Simulation summary

Calculations on GaZrSe (Pnma, No. 62) with r2SCAN+rVV10 yield an E_form of -0.92 eV atom⁻¹.
With DFT-r2SCAN, we obtain for CuGaCl4 (P222, No. 16) an E_form of -1.09 eV atom⁻¹.
Calculations on Li2Ac3Rh7 (R-3m, No. 166) with DFT-r2SCAN yield an E_form of -0.47 eV atom⁻¹.
Calculations on the (11-1) La2Ru2Al surface (C2/c, No. 15) with DFT-r2SCAN yield a WF of 2.96 eV.
With r2SCAN+rVV10, we obtain for the (112) surface of BaCN2 (I4/mcm) a specific surface energy of 0.64 J/m².
With r2SCAN+rVV10, we obtain for the (11-20) Ra3BiBO3 surface (R3m, No. 160) a specific surface energy of 0.84 J/m².
Calculations on Ge5O8F4 (P2/m, No. 10) with r2SCAN+rVV10 yield a density of 5.59 g/cm³, an E_hull (compound itself excluded from the hull) of 18 meV/atom and a cohesive energy E_c of 4.82 eV atom⁻¹.
Calculations on F–Si–Si(O)–H surface dimer (ε = +1%) with r2SCAN ΔSCF with a full core hole yield a right-atom Si 2p BE shift of 0.61 eV.
Calculations on Sr4PtAl6O12 (I-43m, No. 217) with DFT-r2SCAN yield a density of 3.72 g/cm³, an E_hull (compound itself excluded from the hull) of 55 meV/atom and a cohesive energy E_c of 6.05 eV atom⁻¹.
Experimentally, Na3ErCl6 (P21/c) has a volume of 25.21 Å³/atom (diffraction). Calculations on Na3ErCl6 (Pca21, No. 29) with r2SCAN+rVV10 yield a cell volume per atom of 24.8 Å³/atom.
With r2SCAN+rVV10, we obtain for BiSb (R3m, No. 160) a net spin moment of 0.00 μ_B/atom.
With our DFT code (r2SCAN), we obtain for CdTe doped to 10^20.7 cm⁻³ with silver and grown at 300 °C with the anion chemical potential a fraction 0.8 of the way from the anion-poor to the anion-rich limit (remark: in holes, at the solubility limit) a log10 of the doping limit per cubic centimeter of 18.48.
With r2SCAN+rVV10, we obtain for the (100) Ca3AuN surface (Pm-3m, No. 221) a specific surface energy of 0.80 J/m².
Calculations on the (110) La2PdZn surface (Fm-3m, No. 225) with DFT-r2SCAN yield a specific surface energy of 0.75 J/m².
Calculations on the (100) CrIr surface (Pmma, No. 51) (non-spin-polarized) with DFT-r2SCAN yield a WF of 4.95 eV.
With VASP (PBEsol with hybrid band edges), we obtain for GeSi:Ga (50% Si, N_Ga = 10^18.7 cm⁻³, T_growth = 450 °C) (remark: in holes, at the solubility limit) a log10 of the doping limit per cubic centimeter of 19.18.
With r2SCAN+rVV10, we obtain for tetragonal CsPb2Br5 an E_form of -1.34 eV atom⁻¹.
Calculations on ThTe (P-6m2, No. 187) with r2SCAN+rVV10 yield an E_form of -1.25 eV atom⁻¹.
Calculations on GeO2, doped with 10^18.3 cm⁻³ Ga, grown at 700 °C with anion share 0.9 and 10^−0.5 bar of hydrogen with VASP (PBEsol with hybrid band edges) (remark: hydrogen from H2 or its compound with the anion, whichever gives it the lower chemical potential) yield an acceptor level measured from the valence-band edge of 0.178 eV.
Calculations on Na3InCl6 (P21/c, No. 14) with r2SCAN+rVV10 yield a cell volume per atom of 23.2 Å³/atom.
With DFT-r2SCAN, we obtain for Rh2In2Sn (P-3m1) a cell volume per atom of 19.1 Å³/atom.
Calculations on the (210) BaPt surface (Pm-3m, No. 221) with r2SCAN+rVV10 (remark: perhaps lowered by a distortion) yield a specific surface energy of 0.84 J/m².
With r2SCAN+rVV10, we obtain for RbYO2 (R-3m, No. 166) an E_form of -3.02 eV atom⁻¹.
Calculations on orthorhombic CsPbBr3 (Pnma, No. 62) with r2SCAN+rVV10 yield an E_form of -1.48 eV atom⁻¹.
Calculations on CaYOF3 (P4/nmm, No. 129) with DFT-HSE06 yield a calculated E_gap of 6.50 eV.
With DFT-r2SCAN, we obtain for the H interstitial (H_{i}) in FeAl6 (Cmcm, No. 63) a binding energy for single-H insertion of -0.59 eV, an effective volume of one added hydrogen atom of 2.4 Å3 and a net spin moment change of the simulation cell after inserting one hydrogen atom of 0.00 μ_B.
Calculations on NaYPo2 (P-3m1, No. 164) with r2SCAN+rVV10 yield a density of 6.53 g/cm³, an E_hull (compound itself excluded from the hull) of 10 meV/atom and a cohesive energy E_c of 3.87 eV atom⁻¹.
With r2SCAN+U, we obtain for CuFeInO4 (Cm, No. 8) a density of 6.04 g/cm³ and an E_hull (compound itself excluded from the hull) of 86 meV/atom.
With our DFT code (r2SCAN), we obtain for silicon containing 10^19.4 gallium atoms per cm³ and grown at 650 °C a log₁₀ of the valence-band hole concentration in cm⁻³ of 19.40, an acceptor level measured from the valence-band edge of 0.0398 eV and a chemical-potential supersaturation of -0.0497 eV.
With our DFT code (PBEsol), we obtain for Si: the Si(001) surface with 3 Cl, 1 P and 1 Si added, structure ba2dfd an energy difference ΔE with respect to the starting configuration of -2.02 eV.
With r2SCAN+rVV10, we obtain for Na5IO6 (C2/m, No. 12) a density of 3.89 g/cm³, an E_hull (compound itself excluded from the hull) of -199 meV/atom and a cohesive energy E_c of 3.53 eV atom⁻¹.
With VASP (PBE), we obtain for 3C-SiC:NV⁻ at an applied strain of (−0.8, −0.8, 0)% an axial zero-field splitting of 1784 MHz, a rhombic zero-field splitting parameter E of 2.30 MHz, an isotropic hyperfine coupling of ¹³C at C1 of 44.5 MHz and a ¹³C dipolar hyperfine coupling b at C1 of 22.0 MHz.